First-principles data

Crystal; Symmetry; Method; Volume [Å³/atom]; observed
MnSc2HfSe6; P2/c; r²SCAN+rVV10; 23.6; -
RbK3Na2Al2H12; P4/nmm; DFT-r2SCAN; 13.3; -
PtTiF7; P1; r²SCAN+rVV10; 13.0; -
Al2N; Pm; DFT-r2SCAN; 12.5; -
CoMnSe3; Pmn21; r²SCAN+rVV10; 18.2; -
FeSnAs; P-3m1; r²SCAN+rVV10; 19.7; -
AuScGeO5; Cm; DFT-r2SCAN; 13.2; -
Bi3SbTe6; C2/m; r²SCAN+rVV10; 34.6; -
In2NbO5; Pbcn; DFT-r2SCAN; 13.5; -
SrV2O4Se2; P1; r²SCAN+U; 16.5; -
RbSr2AsI2; P-6m2; DFT-r2SCAN; 39.9; -
Sn2VO3(BO3); P1; r²SCAN+rVV10; 13.3; -
Sc3TiMnP5; R3m; r²SCAN+rVV10; 17.1; -
YHf3N5; Cm; DFT-r2SCAN; 14.5; -
Sc3TlC; Pm-3m; DFT-r2SCAN; 18.7; -
Na4Li7Cu3SnTe9; C2221; HSEsol; 24.3; -
In2Sn2O5; C2/m; r²SCAN+rVV10; 16.9; -
Al3B2; Pn-3m; DFT-r2SCAN; 13.5; -
Mo3N20; I41/amd; DFT-r2SCAN; 28.6; -
Zn2Ni2O5; Cm; r²SCAN+U; 9.8; -
Fe2PdS4; I4/m; r²SCAN+rVV10; 20.9; -
Cr4SeS5; C2; DFT-HSE06; 17.5; -
vanadium(IV) oxide; P21/c; r²SCAN+U; 11.0; volume 9.84 Å³/atom (diffraction)
Ba2Y2S5; P21/m; DFT-HSE06; 27.2; -
RhTaMoO7; P21/c; r²SCAN+rVV10; 11.3; -
Fe3RhO6; R3; r²SCAN+U; 10.3; -
NdZr3Ta2; Cmcm; DFT-r2SCAN; 23.0; -
MnInSi; P21; DFT-r2SCAN; 17.4; -
LaCoGa6; P4/mmm; DFT-r2SCAN; 17.9; -
Ru3Si; I-4; DFT-r2SCAN; 13.3; -
PbTiO2; P4/mmm; r²SCAN+U+rVV10; 15.3; -
Sr3YScAs4; Pnma; DFT-r2SCAN; 28.9; -